r²SCAN+D3(BJ)-ATM gives tetragonal lutetium digermanate a cell volume per atom of 13 A^3/atom. In experiments on it, the volume is 12.57 Å³/atom (diffraction).
GGA-PBEsol gives Ga6Nb5 (space group Cmmm) a cell volume per atom of 16 A^3/atom.
MACE-MPA-0 (machine-learned potential) gives Mo6NbTa5 (space group Immm) (-3% biaxial strain in the (100) plane) a cell volume per atom of 16 A^3/atom.
GGA-PBEsol gives ZnCo3Y4 (space group Pmm2) (-1% biaxial strain in the (010) plane) a cell volume per atom of 20 A^3/atom.
rev-vdW-DF2 predicts that SiSSe (space group Pmm2) has a cell volume per atom of 23 A^3/atom.
SevenNet-0 (machine-learned potential) gives antiperovskite SnCa3O a cell volume per atom of 23 A^3/atom. In experiments on it, the volume is 22.59 Å³/atom (diffraction).
PET-OMat-S (machine-learned potential) gives Ga5In2As6Sb (space group R3m) a cell volume per atom of 26 A^3/atom.
MACE-MPA-0 (machine-learned potential) predicts that InAlAg2STe3 (space group P1) has a cell volume per atom of 31 A^3/atom.
r2SCAN meta-GGA predicts that WNiAl (space group Cmmm) has a cell volume per atom of 14 A^3/atom.
GGA-PBEsol predicts that NiYS3 (space group Pnma) has a cell volume per atom of 17 A^3/atom.
DFT-LDA predicts that Au4CdCa3Ba3 (space group Cm) has a cell volume per atom of 29 A^3/atom.
MACE-MPA-0 (machine-learned potential) predicts that PbSnPd4Sc4 (space group P4/m) has a cell volume per atom of 20 A^3/atom.